Calculated properties

tetragonal HN4NiSc4 (space group I4/mmm) was studied in r2SCAN, where its calculated band gap equals 0.00 eV. Within HSE06, InAl4N5 (space group Cmc21) is found to have a calculated band gap of 4.17 eV. In the lab, Al0.8In0.2N (alloy, P63mc) shows a band gap of 4.24 eV (film, along c, 300 K, spectroscopic ellipsometry). Within DD-RSH-CAM with spin-orbit coupling, monoclinic LaS4SbTl2 (space group C2) is found to have a calculated band gap of 1.55 eV. Within HSE06, rhombohedral PbPoSnTe (space group R3m) (remark: without spin-orbit coupling) is found to have a calculated band gap of 0.53 eV.